First-principles data

Crystal; Symmetry; Functional; Volume per atom [Å^3/atom]; expt.
MnFe₂As; P4/mmm, #123; r2SCAN; 13.0; -
K₂AgPdCl₅; P4/mmm, #123; HSE06; 29.0; -
Cs₂AgSnCl₅; Ima2, #46; r2SCAN; 35.2; -
Cu₃PSe₄; Pmn2₁, #31; r2SCAN; 20.4; volume 20.39 Å³/atom (diffraction)
SrZn; Pnma, #62; r2SCAN+rVV10; 30.8; -
(NOF2)(BF4); Cm; optB86b-vdW; 12.9; -
ordered Mg₀.₅Cd₀.₅Ag; Fm-3m, #225; r2SCAN; 18.3; volume 18.29 Å³/atom (diffraction)
rutile-type CaCl₂; -; HSE06; 28.9; CaCl2 (Pnnm): volume 28.09 Å³/atom (diffraction)